C (carbon) (space group Fd-3m), shear strain of +2.25% between the [001] and [110] directions by evGW0@r²SCAN → calculated E_g 5.71 eV [measured: unstrained C (diamond, Fd-3m): band gap = 5.45 eV (298 K)]
GaOsTl (space group I4mm) by DFT-r2SCAN → density of electronic states g(E) within roughly 0.2 eV on either side of the Fermi level 0.204 states/eV per atom, Fermi velocity averaged over the Fermi surface 4.943 10⁵ m/s
CsSbZn (space group P6_3/mmc) by RS-DDH+SOC → calculated lowest direct band-gap energy E_dir 0.869 eV
Zr2VWCo2Si4 (space group C222) by DFT-r2SCAN → density of electronic states g(E) within roughly 0.4 eV on either side of the Fermi level 0.614 states/eV per atom, spin polarization around the Fermi energy 5.27 %, max. Γ phonon freq. (computed cell) 503.0 cm-1, maximum local spin moment 1.415 μ_B, excess enthalpy over a mechanical mixture of I-4m2 ZrWCoSi2 and I-4m2 ZrVCoSi2 5.118 meV per atom
MoNbV6 (space group Amm2) by DFT-PBEsol → θ_D^el 320.1 K
Al2GaIn2P5 (space group R3m) by DFT-r2SCAN (remark: without LO-TO splitting) → highest phonon wavenumber at q = 0 (without LO–TO splitting) 454 cm-1
MnS (manganous sulfide) (space group I-4m2) by DFT-HSE06 → E_f -1.21 eV/atom [measured: MnS (Fm-3m): formation enthalpy = -213.4 kJ/mol (298 K, Mills's evaluation of mainly calorimetric measurements)]
SiSe2 (silicon(IV) selenide) (space group Ibam), 6 GPa by HSE06+D3 (remark: without LO-TO splitting) → highest phonon wavenumber at q = 0 (without LO–TO splitting) 535 cm-1 [measured: SiSe2 (bulk chain structure of edge-sharing tetrahedra, Ibam) at ambient pressure: highest zone-centre phonon = 515 cm⁻¹ (Raman)]
Sc4Ga3N7 (space group R-3m), on the lattice of Sc4In3N7 by DFT-PBEsol → calculated E_g 0.31 eV
ZrTe (zirconium monotelluride) (space group P4/nmm), under biaxial strain of +1.2% in the (001) plane by r²SCAN+D3(BJ) → min. optical phonon freq. at Γ (imag. as negative) 50.47 cm-1
MoRh (space group P4/mmm) by DFT-HSE06 (remark: without LO-TO splitting) → highest phonon wavenumber at q = 0 (without LO–TO splitting) 194 cm-1
Ca3Se2Te (space group P-3m1), 1 GPa by DFT-r2SCAN → calculated lowest direct band-gap energy E_dir 2.731 eV
BrCl3Li4 (space group Pm-3m) by WC → min. optical phonon freq. at Γ (imag. as negative) 93.85 cm-1
As9LiNa2 (space group C2/m) by PET-OMat-S (machine-learned potential) (remark: without LO-TO splitting) → highest phonon wavenumber at q = 0 (without LO–TO splitting) 415 cm-1
MgPb3S4 (space group C2/m) by LC-ωPBE (remark: without LO-TO splitting) → highest phonon wavenumber at q = 0 (without LO–TO splitting) 284 cm-1
BeMg3S2SeTe (space group Cm), uniaxially strained by +1.6% along [010] by DFT-r2SCAN (remark: without LO-TO splitting) → highest phonon wavenumber at q = 0 (without LO–TO splitting) 485 cm-1